r2SCAN meta-GGA predicts that B11 TiAu (space group P4/nmm, no. 129) has a density of 12.08 g/cm³, an energy above competing phases of 6 meV/atom, a cohesive energy of 4.52 eV/atom and a states at Fermi level of 0.51 per eV per atom.
r2SCAN+rVV10 predicts that the sodium indium sulfide NaInS2 (space group I41/amd, no. 141) has a mass that the first step gives off as S of 19.1 %.
r2SCAN meta-GGA gives CaPb2WO6 (space group R3) a volume of 14.4 Å³ per atom.
r2SCAN meta-GGA predicts that the cesium copper molybdenum selenide CsCuMoSe4 (space group I-4, no. 82) has a volume of 30.0 Å³ per atom.
optB86b-vdW gives Ir2Be intermetallic (space group R-3m, no. 166) a volume of 12.6 Å³ per atom.
r2SCAN+rVV10 predicts that CuZnAsSe4 (space group I-4) has a bulk modulus of 48 GPa.
r2SCAN meta-GGA gives NdPS4 (space group I41/acd, no. 142) a volume of 24.3 Å³ per atom. In the lab, NdPS4 (I41/acd) shows a volume of 23.57 Å³/atom (diffraction).
r2SCAN+D4 gives AgBiS2 (silver bismuth sulfide) (space group P63/mmc, no. 194) a volume of 22.6 Å³ per atom. As measured, AgBiS2 (P-3m1) has a volume of 22.79 Å³/atom (diffraction).
r2SCAN meta-GGA predicts that TlBa2BiTe4 (space group Cmmm) has a volume of 40.5 Å³ per atom.
r2SCAN meta-GGA gives SrHgGa intermetallic (space group P63/mmc, no. 194) a formation energy of -0.53 eV per atom.
r2SCAN meta-GGA gives KCrI3 (space group Pnma) a density of 4.31 g/cm³, an energy above competing phases of 41 meV/atom and a cohesive energy of 2.64 eV/atom.
r2SCAN+rVV10 predicts that Cs2Rh3Nb3Te12 (space group P1) has a magnetic moment of 0.00 μB per atom.
r2SCAN with spin-orbit coupling gives the potassium arsenide K2As (space group R-3m, no. 166) a band gap with spin-orbit coupling in r2SCAN of 0.20 eV.
r2SCAN+U gives the manganese chromium chloride MnCrCl6 (space group C2, no. 5) a magnetic moment of 0.00 μB per atom.
r2SCAN meta-GGA gives ScNi4Sb (space group F-43m) a density of 8.29 g/cm³, a cohesive energy of 4.54 eV/atom and a states at Fermi level of 0.991 per eV per atom.
HSE06 hybrid DFT predicts that CsMnFe2Se4 (space group P2) has a computed band gap of 2.31 eV.
r2SCAN meta-GGA gives the iron scandium fluoride Fe2Sc2F13 (space group P-4, no. 81) a magnetic moment of 0.00 μB per atom.
r2SCAN+rVV10 gives NaZr2AsTe2 (space group R-3m, no. 166) a density of 5.95 g/cm³, an energy above competing phases of -46 meV/atom, a cohesive energy of 4.77 eV/atom and a states at Fermi level of 0.30 per eV per atom.
r2SCAN meta-GGA gives Y3Pt2AuPb3 intermetallic (space group I-4m2, no. 119) (no spin) a formation energy of -0.93 eV per atom.
a test of r2SCAN+U's magnetic order (no splitting calculated) predicts that the nickel oxide Ni3O4 (space group Cmmm, no. 65) has a mean altermagnetic splitting in HSE06 of 0.000 eV.
HSE06 hybrid DFT predicts that tetragonal strontium magnesium molybdate has a magnetic moment of 0.00 μB per atom.
DFT (PBE) gives Li4SrBi2 intermetallic (space group R-3m, no. 166) a density of 5.11 g/cm³ and a cohesive energy of 2.55 eV/atom.
r2SCAN+U predicts that NiTcO3 (space group P-1) has a formation energy of -1.52 eV per atom.
DFT (PBE) predicts that the barium iron oxide Ba3FeO5 (space group I4/mcm, no. 140) has a formation energy of -2.24 eV per atom.
r2SCAN meta-GGA predicts that AgNS2O4F2 (space group C2) has a formation energy of -1.06 eV per atom.
r2SCAN meta-GGA gives Mn5Te8 (space group P-3m1) a volume of 26.9 Å³ per atom.
r2SCAN meta-GGA gives Nb3Mo3Ir2 intermetallic (space group R32, no. 155) a volume of 16.2 Å³ per atom.
r2SCAN meta-GGA predicts that LuCuB5O10 (space group Ibam, no. 72) has a formation energy of -2.58 eV per atom.
r2SCAN meta-GGA gives the palladium tantalum sulfide PdTa2S6 (space group C2/m, no. 12) a formation energy of -0.93 eV per atom.
DFT (PBE) gives K3Sb (potassium antimonide) (space group P63/m, no. 176) a magnetic moment of 0.00 μB per atom.
r2SCAN+D4 predicts that LiOH·H2O (space group P2) has a volume of 6.7 Å³ per atom. In experiments on LiH3O2 (C2/m), the volume is 7.59 Å³/atom (diffraction).
r2SCAN meta-GGA predicts that the potassium niobium oxide K3Nb5O10 (space group C2, no. 5) has a volume of 14.1 Å³ per atom.